Computed values

KYTe2 (R3m) by DFT (PBEsol) (remark: without LO-TO splitting) → top zone-centre optical mode 186 1/cm
InGa₂Al₃P₆ (P3m1, no. 156) by PET-OMAD-S (machine-learned potential) → volume 21.1 A^3/atom
NaO (P-6m2) by DFT (PBEsol) → maximum phonon frequency at Γ (simulation cell) 779.6 1/cm
Sr₃As₂ (P3̄m1, no. 164) by B3PW91 → calculated lowest direct band-gap energy E_dir 1.761 eV
ordered Ga₀.₂₅Al₀.₇₅P₀.₂₅As₀.₇₅ (Cm, no. 8), -0.5% equibiaxial strain in (010) by r2SCAN meta-GGA → longest P bond length in the first coordination shell 2.397 Å, strain along the (010) plane normal 0.289 %
GeSi₅ (I4̄m2, no. 119), -1.6% [001] uniaxial strain by PBEsol on HSE06 bands + spin-orbit coupling (remark: doubtful) → one-third of the trace of the electron mobility tensor at room temperature 2000 cm²/(V s), electron mobility μ_e in the loading direction at room temperature 391.6 cm²/(V s), average electron mobility perpendicular to the stress at room temperature 2804 cm²/(V s), μ_h (300 K, directional average) 3968 cm²/(V s), μ_h along the stress axis at room temperature 3967 cm²/(V s), 300 K mobility of holes averaged over directions perpendicular to the stress 3969 cm²/(V s)
ordered Mg₀.₂₅Hg₀.₅Zn₀.₂₅S (R3m, no. 160) by r2SCAN meta-GGA → formation energy from the elements -0.75 eV/atom
Ge₁₃C (I4̄m2, no. 119), +2% biaxial (001) strain at constant perpendicular cell length by HISS (remark: doubtful) → calculated lowest direct band-gap energy E_dir 0.329 eV
HfNiC (P6̄2m, no. 189) by r2SCAN meta-GGA (remark: doubtful) → room-temperature resistivity 71.7 uOhm cm
η-Ti₃N₂, at 20 gigapascals by mBEEF → volume 10.3 A^3/atom
MgS (R3m, no. 160) by DFT (PBEsol) → volume 22.5 A^3/atom [lab value: MgS (Fm-3m): volume = 17.61 Å³/atom (diffraction)]
ordered Ge₀.₇₅Si₀.₂₅O₂ (Cmmm, no. 65) by SCAN+rVV10 → volume 8.9 A^3/atom
Zn2SnSiO6 (R3) by DFT (PBEsol) → Debye temperature Θ_D from the average sound velocity 425.4 K
ordered Mg₀.₂₅Hg₀.₂₅Zn₀.₅S (R3m, no. 160) by DFT (PBEsol) → elastic tensor component C13 45.66 GPa, elastic tensor component C33 119.6 GPa, elastic tensor component C44 19.99 GPa, Hill-averaged Poisson ratio 0.344, aggregate compressional wave velocity V_P 4.564 km s⁻¹, v_t (polycrystal) 2.225 km s⁻¹
Cd₄PbS₄Se (R3m, no. 160) by DFT (PBEsol) (remark: without LO-TO splitting) → top zone-centre optical mode 278 1/cm
LaY₂ZrO (P4/mmm, no. 123) by r2SCAN meta-GGA → DOS within ~0.2 eV of E_F 1.022 states/eV per atom, Drude plasma energy ħω_p averaged over directions 3.540 eV, free-carrier plasma energy in the ab plane 3.354 eV, c-axis unscreened plasma energy 3.884 eV, bulk resistivity × MFP, directional mean 14.74 10⁻¹⁶ Ω m², in-plane ρλ product 18.70 10⁻¹⁶ Ω m²